Al3As6In4P (R3m); DFT (PBEsol); volume 25.4 Å³/atom
CdMg3O6Sn2 (P4mm); r2SCAN+rVV10; volume 16.0 Å³/atom
Cu2S4SnZn (Ama2); r2SCAN meta-GGA; volume 20.0 Å³/atom; vs lab value: Cu2S4SnZn (I-4): volume = 20.02 Å³/atom (293 K, diffraction)
PbS7SeZn7 (P3m1); PET-MAD-S 1.6 (machine-learned potential); volume 21.3 Å³/atom
MoO6Sr3 (P2_1/c), at 6 GPa; r2SCAN meta-GGA; volume 14.1 Å³/atom
Al2Co2CuIrMn2 (P-4m2), P-4m2 order with 67% unlike pairs; DFT (PBEsol); volume 12.2 Å³/atom
Ge4S3SnTe2 (I4mm); SevenNet-0 (machine-learned potential); volume 25.7 Å³/atom
AsCu3Te4 (Pmn2_1), +0.75% biaxial strain in the (001) plane; PET-OMat-S (machine-learned potential); volume 27.4 Å³/atom
CoNiSi4Ti2 (Pm); r2SCAN+rVV10; volume 12.6 Å³/atom
GePd2Si (Pmma); SevenNet-l3i5 (machine-learned potential); volume 15.5 Å³/atom
BaAgZn6 (P4/mmm); PET-OMat-S (machine-learned potential); volume 21.3 Å³/atom
Ag5Lu4Zr (P4/mmm); HISS; volume 22.4 Å³/atom
calcite-type FeBO3 (R-3c), -2% uniaxial strain along [0001]; r2SCAN meta-GGA; volume 8.8 Å³/atom; vs lab value: unstrained FeBO3 (R-3c): volume = 8.95 Å³/atom (diffraction)
AlCa8CdLi6 (Cmmm); r2SCAN meta-GGA; volume 30.0 Å³/atom
Cs2NaGaBr6 (Fm-3m); BEEF-vdW; volume 35.4 Å³/atom
CoPd2PtTe6 (R-3), at 1.5 GPa; r2SCAN meta-GGA; volume 22.8 Å³/atom
MgIn2SnAs4 (Fmm2); r2SCAN meta-GGA; volume 28.0 Å³/atom
BaCuOS (Pmmm), -0.75% uniaxial strain along [001]; vdW-DF3-opt2; volume 19.9 Å³/atom
Pd5Ag2S (I4mm); HSE03+SOC; volume 16.2 Å³/atom
Al6BaMn (P4/mmm); DFT-LDA; volume 19.5 Å³/atom
AgAuPt6 (P4/mmm), -3% biaxial strain in the (001) plane; DFT (PBEsol); volume 15.1 Å³/atom
AlCo4Nb3 (P4/mmm); MACE-MPA-0 (machine-learned potential); volume 13.7 Å³/atom
BiO6OsSr2 (R-3); DFT (PBEsol); volume 14.4 Å³/atom
TeZn (P6_3/mmc), at 4 GPa; DFT (PBEsol); volume 25.8 Å³/atom; vs lab value: TeZn (F-43m) at ambient pressure: volume = 28.22 Å³/atom (diffraction)
HfSSe (P6_3mc); r2SCAN+rVV10; volume 24.0 Å³/atom
N3Nb2Ta (Immm), at 3 GPa; PET-OMat-S (machine-learned potential); volume 10.9 Å³/atom
CdZn2SeTe2 (P3m1); r2SCAN meta-GGA; volume 28.5 Å³/atom
LaNa2BiS4 (P-1), -1% uniaxial strain along [001]; DFT (PBEsol); volume 24.0 Å³/atom
Te4Zr5 (I4/m), +2% uniaxial strain along [100]; r2SCAN meta-GGA; volume 25.6 Å³/atom; vs lab value: unstrained Te4Zr5 (I4/m): volume = 24.74 Å³/atom (293 K, diffraction)
zincblende InSb, -1.6% biaxial strain in the (110) plane; TPSS; volume 35.2 Å³/atom; vs lab value: unstrained InSb (F-43m): volume = 33.98 Å³/atom (diffraction)
LiNO3 (R-3c); DFT (PBEsol); volume 9.4 Å³/atom
AsCsNaRb (P6_3mc), at 4 GPa; PET-OMAD-S (machine-learned potential); volume 30.4 Å³/atom